Ta6Cu5Al5Si2 (No. 12) was studied in GGA-PBE, where its mass per unit volume equals 10.20 g/cm^3, its cohesive energy Ec equals 5.50 eV per atom and its density of states at the Fermi energy equals 0.40 per eV per atom. Sr2FeO3F (No. 123) was studied in r²SCAN+U, where its V/N equals 14 Å^3/atom. In experiments on Sr2FeO3F (P4/nmm), the volume is 14.05 Å³/atom (293 K, diffraction). CdTe (P-3m1) was studied in r²SCAN+rVV10, where its net magnetization equals 0.0 μ_B/atom. InAlAs2 (Pmc21) was studied in r²SCAN+rVV10, where its V/N equals 25 Å^3/atom. Within r²SCAN, BaCe2CoS5 (No. 140) is found to have a formation energy from the elements of -2.0 eV per atom. Within r²SCAN+rVV10, Cs6Cu3Cl10 (No. 1) (remark: the magnetic order is undecided) is found to have a net magnetization of 0.1 μ_B/atom. Within HSE, CaHgO2 (No. 166) is found to have a calculated band gap of 3.8 eV. Within r²SCAN, NaAuS2 (No. 113) is found to have a mass per unit volume of 5.29 g/cm^3 and a cohesive energy Ec of 3.20 eV per atom. MnNbO4 (No. 119) was studied in r²SCAN, where its calculated band gap equals 0.0 eV. FeSbS3 (No. 6) was studied in r²SCAN+rVV10, where its mass per unit volume equals 4.20 g/cm^3, its energy relative to the most stable decomposition products equals 160 meV/atom and its cohesive energy Ec equals 3.68 eV per atom. Within r²SCAN+rVV10, NaLa6FeI12 (No. 148) is found to have a V/N of 41 Å^3/atom. V2MoO6 (P21/c) was studied in r²SCAN+U, where its calculated Eg^dir equals 0.12 eV. RbPbBr3 (No. 62) was studied in HSE, where its calculated Eg^dir equals 3.80 eV. Pr2Fe2O3S2 (No. 139) was studied in r²SCAN (remark: 4f moments left out), where its maximum on-site magnetic moment equals 3.20 μB. Within r²SCAN+rVV10, HgAu2Se2 (C2/m) (remark: the crystal is unstable) is found to have a negative of the reaction energy for O2 uptake of 2.48 eV per molecule. CsRb4F5 (No. 12) was studied in r²SCAN, where its calculated Eg^dir equals 5.23 eV. Within GGA-PBE, HfO2 (No. 164) is found to have a formation energy from the elements of -3.2 eV per atom. In the lab, HfO2 (monoclinic, P21/c) shows a formation enthalpy of -1144.7 kJ/mol (298 K). Ba2LaCu3O7 (Pmmm) was studied in r²SCAN, where its maximum on-site magnetic moment equals 0.43 μB, its μ0M equals 0.00 T, its magnitude of the spin polarisation of the Fermi-level density of states equals 0.0 % and its E(lowest non-FM order) − E(FM) equals -28 meV per magnetic atom. Within r²SCAN, Na2(NO2)(NO3) (No. 1) is found to have a modulus of rigidity (G) of 8 GPa and a Young's modulus of 22 GPa. Sr2CuFeO6 (No. 123) was studied in r²SCAN, where its formation energy from the elements equals -1.9 eV per atom. Within GGA-PBE, rhombohedral BaTiO3 (No. 160) is found to have a net magnetization of 0.0 μ_B/atom. Within r²SCAN+U, BaSr3MnO5 (No. 59) is found to have a net magnetization of 0.0 μ_B/atom. Within the Bethe-Salpeter equation (on r²SCAN's bands), LiBe(CO3)F (R3) is found to have a lowest singlet exciton binding energy from the Bethe–Salpeter equation of 4.637 eV, a splitting between the lowest singlet and the lowest bright exciton of 1290 meV, an energy difference ΔE between the first non-dark singlet state and the lowest singlet state of 1290 meV and a singlet–triplet energy gap ΔEST of 351.7 meV. Within r²SCAN, CsAcRu2O7 (No. 123) is found to have a calculated Eg^dir of 1.02 eV.